Simulation summary

ZnTe [F4̄3m] was studied in bond-order (force field), where its average volume per atom equals 27 A^3/atom. In experiments on it, the volume is 28.22 Å³/atom (diffraction). diamond (C) (+0.8% isotropic strain within the (001) plane) was studied in AIREBO (force field), where its average volume per atom equals 6 A^3/atom. In experiments on unstrained C (Fd-3m), the volume is 5.67 Å³/atom (diffraction). hexagonal TaB₂ (-3% isotropic strain within the (112̄0) plane) was studied in PBEsol, where its average volume per atom equals 9 A^3/atom. Experimentally, unstrained TaB2 (P6/mmm) has a volume of 8.81 Å³/atom (diffraction). SnP [I4mm] was studied in PBEsol, where its average volume per atom equals 22 A^3/atom. Within PBEsol, fluorite-type PtGa₂ is found to have an average volume per atom of 17 A^3/atom. Experiment gives it a volume of 17.21 Å³/atom (diffraction). Heusler TiRu2Al [Fm-3m] was studied in PBEsol, where its average volume per atom equals 14 A^3/atom. rock-salt PbTe [Fm-3m] (+1% biaxial strain in the (001) plane) was studied in GFN1-xTB (tight binding), where its average volume per atom equals 31 A^3/atom. In the lab, unstrained PbTe (Fm-3m) shows a volume of 33.73 Å³/atom (diffraction). InGaP₂ [P3m1] (+1.2% uniaxial strain parallel to [0001]) was studied in PET-OMAD-S (machine-learned potential), where its average volume per atom equals 23 A^3/atom. fcc Ca [Fm-3m] (+1% biaxial strain in the (111) plane) was studied in PBE+D4, where its average volume per atom equals 42 A^3/atom. Experimentally, unstrained Ca (Fm-3m) has a volume of 43.34 Å³/atom (diffraction). Within LDA, Ti₂VCN₂ [I4/mmm] is found to have an average volume per atom of 9 A^3/atom. Within PET-OMAD-S (machine-learned potential), ScAu₂Al [Fm3̄m] is found to have an average volume per atom of 17 A^3/atom. RbCl [Pm-3m] was studied in PET-OMAD-S (machine-learned potential), where its average volume per atom equals 29 A^3/atom. As measured, RbCl (Fm-3m) has a volume of 35.63 Å³/atom (diffraction).